Computed values

With DFT (PBE), we obtain for Si8C7Ge [Pm, monoclinic] (+2% (100) biaxial strain) a mean atomic volume of 11.9 Å³/atom.

Calculations on C15 Laves phase BaRh2 with DFT (r2SCAN) yield a compression modulus of 104 GPa.

Calculations on rock-salt BaTe [Fm-3m] with DFT (r2SCAN) yield a melting temperature of 2106 K. When it is measured, the melting point is 1527 °C.

Calculations on PbTi2SnO6 [P4/mmm] with DFT (PBEsol) (remark: doubtful) yield a CBM effective mass of 0.65 mₑ.

With MACE-MPA-0+D3(BJ) (machine-learned potential), we obtain for ordered GaSe0.625S0.375 [P3m1, trigonal] a compression modulus of 38 GPa.

Calculations on HfMoN2 [P-3m1, trigonal] (-0.8% (11-20) biaxial strain) with SevenNet-l3i5 (machine-learned potential) yield a mean atomic volume of 11.2 Å³/atom.

With DFT (PBE), we obtain for SnGeSi4N8 [Pm, monoclinic] (+2.4% (001) biaxial strain) a mean atomic volume of 12.2 Å³/atom.

Calculations on NbW2Mo2 [Fmm2, orthorhombic] ((001) biaxial strain, ε_∥ = +1.5%, ε_⊥ = 0) with MACE-MPA-0 (machine-learned potential) yield a total energy per atom referenced to zero strain of 15.14 meV per atom and a mean biaxial stress (tension positive) of 9.444 GPa.

With MACE-MPA-0 (machine-learned potential), we obtain for InGaSe3 [R32, rhombohedral] (remark: without LO-TO splitting) a highest phonon wavenumber at q = 0 (without LO–TO splitting) of 192 cm⁻¹.

With rev-vdW-DF2, we obtain for Pb2Si6C7Ge [P3m1, trigonal] a mean atomic volume of 13.9 Å³/atom.

Calculations on ThGa2 [P6/mmm, hexagonal] (-0.75% (0001) biaxial strain) with PET-OMat-S (machine-learned potential) yield a mean atomic volume of 22.2 Å³/atom. As measured, unstrained ThGa2 (P6/mmm) has a volume of 22.17 Å³/atom (diffraction).

With DFT (PBEsol), we obtain for SnTiO4 [F-43m, cubic] a minimum optical phonon frequency ω_min at the Γ point (imaginary modes negative) of -53.81 cm⁻¹, an average high-frequency dielectric constant of 2.587, an orientationally averaged refractive index in the long-wavelength limit of 1.608 and a birefringence Δn (n_e − n_o) of 0.000.